Calculated properties

1. IrZnIn2 (space group P63/mmc): PET-OMAD-S (machine-learned potential) (remark: without LO-TO splitting) highest zone-center phonon 202 cm-1
2. B1 cadmium oxide, +1.6% equibiaxial strain in (001), other strain components zero: PBEsol (remark: without LO-TO splitting) highest zone-center phonon 262 cm-1 [observed: unstrained CdO (rocksalt, Fm-3m): highest zone-centre phonon = 262 cm⁻¹ (infrared measurements)]
3. Mo3N (space group P6322): HSE06 (remark: without LO-TO splitting) highest zone-center phonon 621 cm-1
4. Zr3TiBi2As2 (space group P3m1), at the lattice parameters of Zr3TiBi2P2: r²SCAN (remark: without LO-TO splitting) highest zone-center phonon 294 cm-1
5. CsAg2RhCl6 (space group R-3): MACE-MPA-0 (machine-learned potential) (remark: without LO-TO splitting) highest zone-center phonon 289 cm-1
6. Ga5Sc3N8 (space group P3m1), on the lattice of Ga5Al3N8: r²SCAN (remark: without LO-TO splitting) highest zone-center phonon 847 cm-1
7. HfTaGaC (space group P-3m1), +1% biaxial strain in the (11-20) plane: r²SCAN (remark: without LO-TO splitting) highest zone-center phonon 643 cm-1
8. Cs2ThCl4IBr (space group Cm): HSE06 (remark: without LO-TO splitting) highest zone-center phonon 285 cm-1
9. GaAlPAs (space group R3m), -3% axial strain in the [0001] direction: r²SCAN (remark: without LO-TO splitting) highest zone-center phonon 453 cm-1
10. MgNiO2 (space group I41/amd), +1% biaxial strain in the (001) plane: MACE-MPA-0 (machine-learned potential) (remark: not the ground state; without LO-TO splitting) highest zone-center phonon 430 cm-1
11. CaAuInGa (space group C2/m): r²SCAN (remark: without LO-TO splitting) highest zone-center phonon 201 cm-1
12. PbSnSSe (space group Pmm2): PET-OMAD-S (machine-learned potential) (remark: without LO-TO splitting) highest zone-center phonon 144 cm-1
13. YInSc2Al2N6 (space group Cm), [001], [010] shear strain component = +3%: r²SCAN (remark: without LO-TO splitting) highest zone-center phonon 689 cm-1
14. BaMgB2O5 (space group C2): SevenNet-0+D3(BJ) (machine-learned potential) (remark: without LO-TO splitting) highest zone-center phonon 1320 cm-1
15. cubic calcium hexafluorozirconate, biaxially strained by +2.4% in the (001) plane: PBEsol (remark: without LO-TO splitting) highest zone-center phonon 597 cm-1 [observed: unstrained CaZrF6 (Fm-3m): highest zone-centre phonon = 637 cm⁻¹ (powder, 295 K, micro-Raman)]
16. černýite (copper cadmium tin sulfide), external pressure of 1.5 GPa: PBEsol (remark: without LO-TO splitting) highest zone-center phonon 348 cm-1
17. TaRuAs (space group F-43m): PET-OMat-S (machine-learned potential) (remark: without LO-TO splitting) highest zone-center phonon 222 cm-1
18. Cs2SrF4 (space group I4/mmm): HISS+SOC (remark: without LO-TO splitting) highest zone-center phonon 364 cm-1
19. CdRu2Al3 (space group P4/mmm): r²SCAN (remark: without LO-TO splitting) highest zone-center phonon 418 cm-1
20. titanium nitride bromide (space group R-3m), -3% axial strain in the [11-20] direction: rVV10 (remark: without LO-TO splitting) highest zone-center phonon 579 cm-1
21. BaIn2Ga2 (space group I4/mmm): r²SCAN (remark: without LO-TO splitting) highest zone-center phonon 208 cm-1
22. K2MgGeTe4 (space group I-42m), at the lattice parameters of K2MgSnTe4: vdW-DF2 (remark: without LO-TO splitting) highest zone-center phonon 228 cm-1
23. beta-gallium oxide (space group C2/m), biaxially strained by +1.5% in the (010) plane: PBEsol (remark: without LO-TO splitting) highest zone-center phonon 708 cm-1 [observed: unstrained Ga2O3 (β, C2/m): highest zone-centre phonon = 766.7 cm⁻¹ (298 K, Ag(10), highest Raman-active mode)]
24. BaIr (space group R-3m): r²SCAN (remark: without LO-TO splitting) highest zone-center phonon 124 cm-1